{"formula": "θ-aluminum oxide(001) surface", "case": "10.9 Å thick", "xc": "hybrid DFT (HSE06)", "computed minimum direct band gap [eV]": 4.485, "expt.": "bulk Al2O3 (hR10, R-3c): band gap = 8.7 eV (ceramic, >99% purity)"}
{"formula": "LiSbTe2(10-10) surface", "sg": "P-3m1, no. 164", "case": "11.1 Å thick", "xc": "DFT (r2SCAN)", "computed minimum direct band gap [eV]": 1.151}
{"formula": "ordered Mg0.5Zn0.5O(11-20) surface", "sg": "P3m1, no. 156", "case": "8.2 Å thick", "xc": "DFT (LDA)", "computed minimum direct band gap [eV]": 2.018, "expt.": "Mg0.5Zn0.5O (alloy, P63mc): band gap = 4.5 eV (film)"}
{"formula": "hexagonal potassium antimonide(0001) surface", "case": "16.0 Å thick", "xc": "HSE06@PBE", "computed minimum direct band gap [eV]": 1.045, "expt.": "K3Sb (hexagonal, Na3As type, P63/mmc): band gap = 1.1 eV (n-type)"}
{"formula": "boron arsenide", "sg": "Fmm2, no. 42", "case": "two-dimensional crystal, layer count 1", "xc": "hybrid DFT (HSE06)", "computed minimum direct band gap [eV]": 1.204, "expt.": "bulk BAs (zinc blende, F-43m): smallest direct gap = 4.12 eV (300 K, spectroscopic ellipsometry)"}
{"formula": "lead(II) bromide", "sg": "Cmce, no. 64", "case": "two-dimensional crystal, 3 layers thick", "xc": "HSE06@PBE", "computed minimum direct band gap [eV]": 3.520, "expt.": "bulk PbBr2 (Pnma): band gap = 4.23 eV (from exciton spectrum)"}
{"formula": "FH3Na4", "sg": "P4/mmm, no. 123", "xc": "HSE06@PBE", "computed minimum direct band gap [eV]": 5.879}
{"formula": "4H-ZnSe", "sg": "P63mc", "case": "(10-10) surface, 3.4 Å film", "xc": "HSE06@PBE", "computed minimum direct band gap [eV]": 3.168, "expt.": "bulk ZnSe (F-43m): band gap = 2.58 eV (298 K)"}
{"formula": "CFO3RbSr(11-20) surface", "sg": "P-6m2, no. 187", "case": "10.5 Å thick", "xc": "hybrid DFT (HSE06)", "computed minimum direct band gap [eV]": 5.120}
{"formula": "MgZn3O4", "sg": "P3m1", "case": "(11-20) surface, 8.2 Å film", "xc": "PBE+D3", "computed minimum direct band gap [eV]": 1.647, "expt.": "MgZn3O4 (alloy, P63mc): band gap = 3.83 eV (film, optical absorption)"}
{"formula": "In2MoO6", "sg": "P42/mnm, no. 136", "xc": "PBEsol0", "computed minimum direct band gap [eV]": 2.918}
{"formula": "indium phosphide(110) surface", "case": "4.2 Å thick", "xc": "DFT-PBEsol", "computed minimum direct band gap [eV]": 1.857, "expt.": "bulk InP (F-43m): band gap = 1.34 eV (298 K)"}
{"formula": "wurtzite boron phosphide(10-10) surface", "case": "5.5 Å thick", "xc": "HSE06@PBE", "computed minimum direct band gap [eV]": 2.511, "expt.": "BP (F-43m): smallest direct gap = 4.25 eV (film, photo- and electroreflectance)"}
{"formula": "ordered SnSe0.5Te0.5", "sg": "C2/m, no. 12", "xc": "rev-vdW-DF2", "computed minimum direct band gap [eV]": 0.327}
{"formula": "CdSbSe3", "sg": "C2/m, no. 12", "case": "two-dimensional crystal, 2 layers thick", "xc": "PBE+D4", "remark": "doubtful: the cells may differ in a second way, such as a distortion that only some of them made, so their differences needn't come from the stated change", "computed minimum direct band gap [eV]": 0.275}
{"formula": "tungsten disulfide", "sg": "P63/mmc, no. 194", "case": "two-dimensional crystal, layer count 1", "xc": "rev-vdW-DF2", "computed minimum direct band gap [eV]": 1.926, "expt.": "bulk WS2 (P63/mmc): smallest direct gap = 1.97 eV (spectroscopic ellipsometry)"}
{"formula": "ordered Sc0.5In0.5N", "sg": "C2/m, no. 12", "xc": "DFT-PBEsol", "computed minimum direct band gap [eV]": 1.438}
{"formula": "cadmium metagermanate(11-20) surface", "sg": "R-3c, no. 167", "case": "10.6 Å thick", "xc": "HSE06@PBE", "remark": "doubtful: the cells may differ in a second way, such as a distortion that only some of them made, so their differences needn't come from the stated change", "computed minimum direct band gap [eV]": 2.570}
{"formula": "ordered Ga0.5Al0.5As(010) surface", "sg": "Pmc21, no. 26", "case": "20.8 Å thick", "xc": "PBE0@PBE", "computed minimum direct band gap [eV]": 2.498}
{"formula": "half-Heusler FeSbTa", "xc": "WC", "computed minimum direct band gap [eV]": 1.501}
{"formula": "Sc2InN3", "sg": "P-3m1", "case": "(10-10) surface, 8.4 Å film", "xc": "DFT (r2SCAN)", "computed minimum direct band gap [eV]": 0.471}
{"formula": "Bi2SSb2SeTe4", "sg": "Cm, no. 8", "case": "two-dimensional crystal, 2 layers thick", "xc": "PBE+D3(BJ)", "computed minimum direct band gap [eV]": 0.445}
{"formula": "cubic strontium fluoride(110) surface", "sg": "Fm-3m, no. 225", "case": "14.3 Å thick", "xc": "hybrid DFT (HSE06)", "computed minimum direct band gap [eV]": 7.124}
{"formula": "CuPt-ordered In0.5Ga0.5As(11-20) surface", "sg": "R3m, no. 160", "case": "8.4 Å thick", "xc": "PBEsol+D3", "computed minimum direct band gap [eV]": 0.926, "expt.": "In0.5Ga0.5As (alloy, F-43m): band gap = 0.72 eV (polycrystal, 300 K, direct, n = 5e16 to 2.5e18 cm-3, photoconductivity)"}
{"formula": "silica", "sg": "P21, no. 4", "xc": "DFT-PBEsol", "computed minimum direct band gap [eV]": 5.629, "expt.": "SiO2 (P42/mnm): optical gap = 8.75 eV (single crystal, 290 K, optical absorption threshold)"}
{"formula": "BrPPt", "sg": "P3m1, no. 156", "case": "two-dimensional crystal, 2 layers thick", "xc": "DFT (LDA)", "computed minimum direct band gap [eV]": 1.550}
{"formula": "half-Heusler GePtTi(110) surface", "case": "8.4 Å thick", "xc": "optB88-vdW", "remark": "doubtful: the gap is so narrow that the bands may be crossed or inverted", "computed minimum direct band gap [eV]": 0.067}
{"formula": "magnesium metasilicate", "case": "slab model of the (100) surface, slab thickness of about 12 Å, indexed in the ordered cell, O atoms nearest the surface replaced with S", "xc": "HSEsol", "computed minimum direct band gap [eV]": 3.682}
{"formula": "wurtzite gallium arsenide(10-10) surface", "sg": "P63mc, no. 186", "case": "6.9 Å thick", "xc": "HSE06@PBE", "computed minimum direct band gap [eV]": 1.769, "expt.": "bulk GaAs (zincblende, F-43m): band gap = 1.42 eV (300 K, spectroscopic ellipsometry)"}
{"formula": "scandium nitride", "case": "slab model of the (001) surface, around 9 angstroms thick, outermost scandium swapped out for yttrium", "xc": "HSEsol", "computed minimum direct band gap [eV]": 0.995}
{"formula": "O2PbSn", "sg": "P4/nmm, no. 129", "case": "two-dimensional crystal, 3 layers thick", "xc": "DFT (r2SCAN)", "computed minimum direct band gap [eV]": 1.991}
{"formula": "CN4Si2(100) surface", "sg": "Aea2, no. 41", "case": "5.5 Å thick", "xc": "PBE0@PBE", "computed minimum direct band gap [eV]": 5.790}